Simulation summary

[PBEsol+DMFT] MoWPt4 (C2/m): largest lasting magnetic moment of any d shell in the paramagnetic regime = 0.134 μ_B, largest instantaneous d-shell magnetic moment = 1.777 μ_B, quasiparticle mass enhancement = 1.043
[optB86b-vdW] SnZnTe2 (P63mc), sheet, 3 layers (remark: doubtful: the gap is so narrow that the bands may be crossed or inverted): computed direct gap E_g,dir = 0.488 eV
[PBEsol] rhombohedral bismuth chromium fluoride BiCrF₆ (R3̄), neutral Cr vacancy, simulation box of 32 atoms: M_tot per cell = 6 μ_B, maximum atom-resolved spin moment = 2.002 μ_B
[r²SCAN] Cs4Co2SeS3F2 (Cm): cell volume per atom = 22.7 Å³ per atom
[r²SCAN] SnO2 (Pnma): length of lattice vector a = 9.169 Å, lattice parameter b = 3.186 Å, c = 11.22 Å
[vdW-DF] Cu₂Sb₂Se₅, two-dimensional crystal: electron work function = 5.43 eV
[SevenNet-l3i5 (machine-learned potential)] InNiSb (F-43m): VRH shear modulus G = 16.88 GPa, E_VRH = 47.28 GPa, C11 = 123.9 GPa, C12 = 57.38 GPa, C44 = 10.32 GPa, ν_VRH = 0.401
[PBEsol] (0 1 0) triclinic InGaB₂As₄ surface (P1), 7.4-Å-thick slab: computed direct gap E_g,dir = 0.836 eV
[HSE06] (1 0 0) tetragonal silver indium antimonide AgIn₅Sb surface (I4mm), 8.2-Å-thick slab (remark: doubtful: the cells may differ in a second way, such as a distortion that only some of them made, so their differences needn't come from the stated change): electron work function = 4.07 eV
[HSE06] orthorhombic rubidium lithium chloride RbLiCl₂ (Cmcm), neutral Rb vacancy, simulation box of 48 atoms: computed width of the largest electronic gap close to E_F = 6.409 eV, maximum atom-resolved spin moment = 0.137 μ_B
[LDA] NiZnAs (F-43m), Pd substituting for Ni, 1 in 8: density of states N(E) averaged over approximately E_F ± 0.4 eV = 0.389 states/eV per atom
[PBEsol+DMFT] rhombohedral barium vanadium oxide BaVO₃ (R3̄m): computed band-gap energy = 0.00 eV
[HSE06] (112̄0) trigonal zirconium tantalum aluminum carbide Zr₃Ta₂AlC₂ surface (P3m1), 6.3-Å-thick slab: density of states N(E) averaged over approximately E_F ± 0.2 eV = 0.447 states/eV per atom
[AM05] D03 Fe₃Ga, Hg-on-Ga substitution, dopant: Hg, 25%: M_tot per cell = 24.86 μ_B, maximum atom-resolved spin moment = 2.460 μ_B
[r²SCAN] tetragonal MnRh₂Sb: formation energy from the elements = -0.51 eV atom⁻¹
[HSE06] MoPt5 (P-62m), (10-10) surface, 8.3 Å film: computed band-gap energy = 0.00 eV
[HSEsol] tetragonal TiRu₂Pt₂Al₃ intermetallic (P4mm), Au-on-Ru substitution (next to 4 Al, 1 Pt, 5 Ru and 4 Ti), 1 out of 8 (remark: doubtful: the cell isn't fully relaxed): density of states N(E) averaged over approximately E_F ± 0.4 eV = 0.235 states/eV per atom
[WC] hexagonal Au₅Cu intermetallic (P6̄2m), (101̄0) surface plane, 4.2-Å-thick slab (remark: doubtful: it includes the strain energy of another functional's geometry): E_surf = 1.27 J/m2
[PBEsol] K4ZnAs2 (R-3m): density = 2.473 g/cm^3, mean NN distance = 2.896 Å, length of lattice vector a = 5.688 Å, c = 26.72 Å, mean nearest-neighbour distance of As = 2.291 Å [experiment: a = 5.753, c = 26.866 Å (293 K, diffraction structure refinement)]
[r²SCAN] orthorhombic Sn₂Ge₃Si₃ (Amm2): computed gap between the highest occupied and lowest unoccupied levels = 0.078 eV
[PBEsol+D3(BJ)] (1 0 0) tetragonal magnesium zinc oxide MgZn₃O₄ surface (I4/mmm), 6.4-Å-thick slab (remark: doubtful: it includes the strain energy of another functional's geometry): E_surf = 1.53 J/m2
[r²SCAN+rVV10+SOC] tetragonal Mg₆IrZn intermetallic (I4/mmm), Cd-on-Zn substitution, 1 out of 9: density of states N(E) averaged over approximately E_F ± 0.4 eV = 0.296 states/eV per atom
[BEEF-vdW] δ-Al3Ni2 (P-3m1), Sb substituting for Al (6-fold site), 1 in 18: density of states N(E) averaged over approximately E_F ± 0.4 eV = 0.281 states/eV per atom
[HSE06] rhombohedral rubidium thallium bromide RbTlBr₃ (R3̄), Hg-on-Tl substitution (site 1 of 2), 1 out of 6: computed width of the largest electronic gap close to E_F = 0.978 eV, computed gap between the highest occupied and lowest unoccupied levels = 0.000 eV